First-principles data

When B2 nickel monoaluminide is calculated with AM05, the G_iso is 82.2 GPa, the orientation-averaged Young's modulus is 213 GPa, the effective isotropic Poisson ratio is 0.297, the elastic stiffness constant C11 is 230 GPa, the elastic stiffness constant C12 is 148 GPa and the elastic stiffness constant C13 is 148 GPa. In the lab, it shows a shear modulus of 71.5 GPa (polycrystal, 295 K), a Young's modulus of 190 GPa, a Poisson's ratio of 0.313 (298 K), a C11 of 211.5 GPa (B2) and a C12 of 137 GPa. When cerium hexaboride (Pm-3m) is calculated with rVV10, the G_iso is 118 GPa, the orientation-averaged Young's modulus is 289 GPa, the effective isotropic Poisson ratio is 0.225, the elastic stiffness constant C11 is 481 GPa, the elastic stiffness constant C12 is 22.4 GPa and the elastic stiffness constant C13 is 22.4 GPa. Measurements on it find a C11 of 473 GPa (CsCl-type) and a C12 of 16 GPa (CsCl-type). When europium titanate (Pm-3m) is calculated with hybrid DFT (HSE06), the G_iso is 121 GPa, the orientation-averaged Young's modulus is 301 GPa, the effective isotropic Poisson ratio is 0.243, the elastic stiffness constant C11 is 359 GPa, the elastic stiffness constant C12 is 114 GPa and the elastic stiffness constant C13 is 114 GPa. Experimentally, it has a Young's modulus of 280 GPa (from the resonant ultrasound elastic moduli of Li et al.), a C11 of 307.2 GPa (cubic perovskite, single crystal, 288 K, resonant ultrasound spectroscopy) and a C12 of 107.1 GPa (at 288 K, by resonant ultrasound spectroscopy, on a single crystal). We ran r²SCAN+D3 on terbium vanadate (I4₁/amd) and found that its G_iso is 53.2 GPa, its orientation-averaged Young's modulus is 142 GPa, its effective isotropic Poisson ratio is 0.338, its elastic stiffness constant C11 is 268 GPa, its elastic stiffness constant C12 is 50.6 GPa and its elastic stiffness constant C13 is 90.6 GPa. In the lab, it shows a C11 of 240 GPa and a C12 of 55 GPa. We ran r²SCAN+D3 on magnesium ferrite (Imma) (remark: D3 may have made this false) and found that its G_iso is 82.6 GPa, its orientation-averaged Young's modulus is 216 GPa and its effective isotropic Poisson ratio is 0.307. In experiments on MgFe2O4 (alloy, Fd-3m), the shear modulus is 80.1 GPa (ultrasonics at 300 MPa). When B1 zirconium nitride is calculated with hybrid DFT (HSE06), the G_iso is 164 GPa, the orientation-averaged Young's modulus is 411 GPa, the effective isotropic Poisson ratio is 0.251, the elastic stiffness constant C11 is 577 GPa, the elastic stiffness constant C12 is 124 GPa and the elastic stiffness constant C13 is 124 GPa. In experiments on it, the shear modulus is 153 GPa (rock salt, average shear modulus), the Young's modulus is 392 GPa (polycrystal, sound velocity), the Poisson's ratio is 0.25, the C11 is 471 GPa (rock salt) and the C12 is 88 GPa (rock salt). We ran BEEF-vdW on alpha-strontium phosphate and found that its G_iso is 37.0 GPa, its orientation-averaged Young's modulus is 95.5 GPa, its effective isotropic Poisson ratio is 0.290, its elastic stiffness constant C11 is 130 GPa, its elastic stiffness constant C12 is 56.3 GPa and its elastic stiffness constant C13 is 38.9 GPa. When lutetium manganite (P6₃cm) is calculated with RPBE, the G_iso is 70.2 GPa, the orientation-averaged Young's modulus is 181 GPa, the effective isotropic Poisson ratio is 0.292, the elastic stiffness constant C11 is 202 GPa, the elastic stiffness constant C12 is 96.1 GPa and the elastic stiffness constant C13 is 110 GPa. When CePO4 (P21/c) is calculated with PBE0, the G_iso is 54.3 GPa, the orientation-averaged Young's modulus is 141 GPa, the effective isotropic Poisson ratio is 0.297, the elastic stiffness constant C11 is 250 GPa, the elastic stiffness constant C12 is 74.1 GPa and the elastic stiffness constant C13 is 73.6 GPa. In experiments on it, the shear modulus is 58 GPa (polycrystal) and the Young's modulus is 150 GPa (polycrystal). We ran r²SCAN+D4 on ceria (CeO₂) (Fm-3m) and found that its G_iso is 80.0 GPa, its orientation-averaged Young's modulus is 211 GPa, its effective isotropic Poisson ratio is 0.319, its elastic stiffness constant C11 is 368 GPa, its elastic stiffness constant C12 is 107 GPa and its elastic stiffness constant C13 is 107 GPa. Experimentally, it has a shear modulus of 82.7 GPa (cubic fluorite, ceramic, ultrasonic shear sound speed and XRD density), a Young's modulus of 200 GPa (ceramic, 297 K), a Poisson's ratio of 0.311 (cubic), a C11 of 403 GPa (fluorite, single crystal, 298 K) and a C12 of 105 GPa (Brillouin scattering). We ran MS2 on fcc Ir (Fm-3m) and found that its G_iso is 253 GPa, its orientation-averaged Young's modulus is 627 GPa, its effective isotropic Poisson ratio is 0.240, its elastic stiffness constant C11 is 669 GPa, its elastic stiffness constant C12 is 267 GPa and its elastic stiffness constant C13 is 267 GPa. As measured, it has a shear modulus of 214 GPa, a Young's modulus of 524 GPa (bulk value), a Poisson's ratio of 0.26 (fcc, 293 K), a C11 of 580 GPa (single crystal, 300 K) and a C12 of 242 GPa (single crystal, 300 K). When chalcopyrite zinc tin phosphide is calculated with DFT-PBE, the G_iso is 38.9 GPa, the orientation-averaged Young's modulus is 97.3 GPa, the effective isotropic Poisson ratio is 0.250, the elastic stiffness constant C11 is 99.1 GPa, the elastic stiffness constant C12 is 47.3 GPa and the elastic stiffness constant C13 is 47.4 GPa. We ran r²SCAN0 on γ-Ge3N4 (Fd-3m) and found that its G_iso is 200 GPa, its orientation-averaged Young's modulus is 484 GPa, its effective isotropic Poisson ratio is 0.211, its elastic stiffness constant C11 is 453 GPa, its elastic stiffness constant C12 is 193 GPa and its elastic stiffness constant C13 is 193 GPa. When it is measured, the shear modulus is 188 GPa (laser ultrasonics). We ran revPBE+D3 on clinopyroxene calcium magnesium metasilicate and found that its G_iso is 70.6 GPa, its orientation-averaged Young's modulus is 175 GPa, its effective isotropic Poisson ratio is 0.239, its elastic stiffness constant C11 is 211 GPa, its elastic stiffness constant C12 is 74.1 GPa and its elastic stiffness constant C13 is 58.1 GPa. In the lab, CaMgSi2O6 (C2/c) shows a shear modulus of 72.7 GPa (Brillouin scattering), a Young's modulus of 165 GPa (diopside, polycrystal, quasi-isotropic average) and a Poisson's ratio of 0.26 (diopside, isotropic mean value for mineral). When fcc lead is calculated with r²SCAN+rVV10, the G_iso is 11.7 GPa, the orientation-averaged Young's modulus is 32.5 GPa, the effective isotropic Poisson ratio is 0.387, the elastic stiffness constant C11 is 55.2 GPa, the elastic stiffness constant C12 is 44.1 GPa and the elastic stiffness constant C13 is 44.1 GPa. Experimentally, it has a shear modulus of 5.59 GPa (cast), a Young's modulus of 16 GPa (fcc, 298 K), a Poisson's ratio of 0.44 (polycrystal, 295 K), a C11 of 47.6 GPa (single crystal, 298 K) and a C12 of 42.29 GPa (fcc, single crystal, 300 K). When Ag1 Ge1 Yb1 (P-62m) is calculated with vdW-DF3-opt2, the G_iso is 34.5 GPa, the orientation-averaged Young's modulus is 90.0 GPa, the effective isotropic Poisson ratio is 0.306, the elastic stiffness constant C11 is 112 GPa, the elastic stiffness constant C12 is 50.2 GPa and the elastic stiffness constant C13 is 66.3 GPa. When it is measured, the C11 is 61.8 GPa (hexagonal, single crystal, 4.2 K, zero field, ultrasonic phase comparison). We ran rev-vdW-DF2 on beta-lead fluoride and found that its G_iso is 22.8 GPa, its orientation-averaged Young's modulus is 61.8 GPa, its effective isotropic Poisson ratio is 0.356, its elastic stiffness constant C11 is 106 GPa, its elastic stiffness constant C12 is 54.2 GPa and its elastic stiffness constant C13 is 54.2 GPa. In experiments on it, the shear modulus is 22.43 GPa (fluorite, single crystal, 298 K, Hill average of single-crystal constants, resonance), the Young's modulus is 60.6 GPa (β), the Poisson's ratio is 0.334 (fluorite, single crystal, 298 K, Hill average of single-crystal constants, resonance), the C11 is 88.8 GPa (cubic, single crystal, 300 K) and the C12 is 47.2 GPa (cubic, single crystal, 300 K). When rock-salt yttrium monosulfide (Fm-3m) is calculated with PBE0, the G_iso is 41.9 GPa, the orientation-averaged Young's modulus is 111 GPa, the effective isotropic Poisson ratio is 0.320, the elastic stiffness constant C11 is 240 GPa, the elastic stiffness constant C12 is 33.8 GPa and the elastic stiffness constant C13 is 33.8 GPa. Experiment gives it a shear modulus of 48.9 GPa (from the elastic constants, on a single crystal), a Young's modulus of 125.5 GPa (single crystal, isotropic average of ultrasonic single-crystal elastic constants), a Poisson's ratio of 0.284 (single crystal, isotropic average of ultrasonic single-crystal elastic constants), a C11 of 250 GPa and a C12 of 20 GPa. When L12 Cu3Au (Pm-3m) is calculated with DFT (r2SCAN), the G_iso is 51.5 GPa, the orientation-averaged Young's modulus is 140 GPa, the effective isotropic Poisson ratio is 0.356, the elastic stiffness constant C11 is 201 GPa, the elastic stiffness constant C12 is 141 GPa and the elastic stiffness constant C13 is 141 GPa. Measurements on it find a C11 of 187 GPa (L1_2, single crystal, 298 K) and a C12 of 138.3 GPa (single crystal). Measurements on Cu3Au (fcc, Fm-3m) find a Young's modulus of 114.74 GPa (polycrystal). We ran DFT (r2SCAN) on CrVO4-type indium vanadate and found that its G_iso is 45.2 GPa, its orientation-averaged Young's modulus is 116 GPa, its effective isotropic Poisson ratio is 0.280, its elastic stiffness constant C11 is 216 GPa, its elastic stiffness constant C12 is 69.0 GPa and its elastic stiffness constant C13 is 77.4 GPa. When zircon erbium orthovanadate is calculated with PBE+U, the G_iso is 52.0 GPa, the orientation-averaged Young's modulus is 138 GPa, the effective isotropic Poisson ratio is 0.327, the elastic stiffness constant C11 is 238 GPa, the elastic stiffness constant C12 is 48.7 GPa and the elastic stiffness constant C13 is 85.5 GPa. Experiment gives it a C11 of 256.6 GPa (Brillouin scattering), a C12 of 53 GPa (Brillouin scattering) and a C13 of 79 GPa (Brillouin scattering). When rock-salt hafnium carbide (Fm-3m) is calculated with rVV10, the G_iso is 177 GPa, the orientation-averaged Young's modulus is 424 GPa, the effective isotropic Poisson ratio is 0.199, the elastic stiffness constant C11 is 495 GPa, the elastic stiffness constant C12 is 104 GPa and the elastic stiffness constant C13 is 104 GPa. Experiment gives it a shear modulus of 182 GPa (NaCl type, 298 K, sample density 11.94 g/cm3, not fully dense), a Young's modulus of 420 GPa (rocksalt, 298 K), a Poisson's ratio of 0.166 (NaCl type, 298 K, sample density 11.94 g/cm3, not fully dense), a C11 of 500 GPa and a C12 of 114 GPa (B1 NaCl, 298 K). We ran DFT-PBE on wurtzite cadmium selenide and found that its G_iso is 14.6 GPa, its orientation-averaged Young's modulus is 39.4 GPa, its effective isotropic Poisson ratio is 0.353, its elastic stiffness constant C11 is 65.2 GPa, its elastic stiffness constant C12 is 37.4 GPa and its elastic stiffness constant C13 is 30.8 GPa. Experimentally, it has a shear modulus of 15.3 GPa, a Young's modulus of 41 GPa (polycrystal, 298 K), a Poisson's ratio of 0.37, a C11 of 74.9 GPa (single crystal, 298 K), a C12 of 45.2 GPa (hexagonal, point group 6mm, single crystal) and a C13 of 39.26 GPa (wurtzite, single crystal, 298 K, adiabatic). When scheelite-type zirconium germanate is calculated with rVV10, the G_iso is 86.6 GPa, the orientation-averaged Young's modulus is 227 GPa, the effective isotropic Poisson ratio is 0.314, the elastic stiffness constant C11 is 375 GPa, the elastic stiffness constant C12 is 159 GPa and the elastic stiffness constant C13 is 125 GPa.